crystal	symmetry	case	method	remark	result	measured
La2 O7 Rh1 Ta1	#74	-	DFT (r2SCAN)	-	magnetic moment 0.00 μB/atom	-
Ca3 N6 Ti2 Zr1	#59	(0 0 1) facet	DFT (r2SCAN)	on (001), C next to Ca, H to Ca and N	barrier to splitting gaseous CH4 in r2SCAN 0.48 eV; barrier to splitting adsorbed CH4 in r2SCAN 0.72 eV; transition-state energy for splitting CH4 in r2SCAN 0.48 eV	-
CuMg2InTe4	I-42m	-	DFT (r2SCAN)	-	calculated least direct gap 1.21 eV; calculated band gap with spin-orbit coupling 1.05 eV	-
Be1 Ru7 Ti6	#148	(3-2-12) facet	DFT (r2SCAN)	-	work function 4.51 eV	-
N2 O3 Zr3	#2	temperature: 1200	PET-MAD corrected by r²SCAN, by classical dynamics at 300 K	-	linear thermal expansion at 300 K in dynamics under a potential corrected by DFT 7.5 10⁻⁶/K	-
K1 Mn1 O8 W2	#15	-	DFT (r2SCAN)	-	density 4.92 g/cm³; energy above competing phases 50 meV/atom; cohesive energy 5.83 eV/atom	-
Cl1 La1 Mg1 O5 Sm1 Y1	#14	-	DFT (r2SCAN)	4f levels left out	calculated least direct gap 4.39 eV	-
Zn47Cr15Zr2N64	Cm	compare: mixture	LDA against the same mixture relaxed again	-	energy in LDA above the mixture of its competing phases 22 meV per atom	-
B6 Fe3 Ni20	#225	-	DFT (r2SCAN)	-	density 8.37 g/cm³; energy above competing phases -8 meV/atom; cohesive energy 5.21 eV/atom; states at Fermi level 0.52 per eV per atom	-
K1 O5 V2	#12	-	DFT (r2SCAN)	the magnetic order is undecided	magnetic moment 0.12 μB/atom	-
Gd1 N1	#225	-	DFT (r2SCAN)	-	magnetic moment 3.50 μB/atom	saturation moment per atom = 3.5 μB
Se2 Te1	#164	-	r²SCAN+D4	-	magnetic moment 0.00 μB/atom	-
Li7Ti16N24	Cmmm	(021) surface	DFT (r2SCAN)	-	surface energy 1.18 J/m2	-
B2 La1 O6 Y1	#31	-	PBEsol, at the ground state's structure	-	estimated depth of Ce³⁺'s 5d level below the conduction band 0.78 eV	-
K4 Sc14 Se21	#12	-	DFT (LDA)	-	shear modulus 27 GPa; Young's modulus 68 GPa	-
Ac1 Br1 S1	#166	(0001) facet	DFT (r2SCAN)	-	surface energy 0.08 J/m2	-
Al4 P5 Sc1	#36	-	DFT (r2SCAN)	-	bulk modulus 84 GPa	-
Cs2 S1 Se2 Sn1	#12	-	r²SCAN+rVV10	-	bulk modulus 16 GPa	-
Al1 Bi1 O3	#148	-	DFT (r2SCAN)	-	volume 15.0 Å³/atom	-
AgAl5Te8	P-42m	-	r²SCAN+rVV10	-	volume 31.2 Å³/atom	-
Al1 Cr1 O8 Ta2	#35	-	PBE0	-	volume 10.6 Å³/atom	-
F8 Fe8 Mg4 O32 S7 Si1	#1	-	r²SCAN+U	-	volume 12.0 Å³/atom	-
Rh6PdHg3Ga6	P4/mmm	-	DFT (r2SCAN)	-	density 11.70 g/cm³; energy above competing phases 65 meV/atom; cohesive energy 3.97 eV/atom; states at Fermi level 0.28 per eV per atom	-
Ni5Mo9O32	P2	-	r²SCAN+U+rVV10	-	volume 11.1 Å³/atom	-
Na2GeO3	Cmc21	-	DFT-PBEsol	-	volume 13.9 Å³/atom	volume = 13.78 Å³/atom (diffraction)
Sr2Zn3In5	Ibam	(101) surface	DFT (r2SCAN)	-	surface energy 0.70 J/m2	-
ordered SnSe0.5S0.5	#8	-	optB86b-vdW	-	formation energy -0.49 eV/atom	-
H6 Na4 Ru1	#128	-	DFT (r2SCAN)	-	magnetic moment 0.00 μB/atom	-
Sb3 Ti5 Zn1	#193	-	DFT-PBEsol	-	formation energy -0.59 eV/atom	-
Ga4 Se7 Sn1	#7	(0 1 0) facet	r²SCAN+rVV10	-	surface energy 0.35 J/m2	-
Ag18 Au1 Hg3 In6	#176	-	DFT (r2SCAN)	-	shear modulus 19 GPa; Young's modulus 54 GPa	-
AlSiC2	P-3m1	-	hybrid DFT (HSE06)	-	calculated least direct gap 2.47 eV	-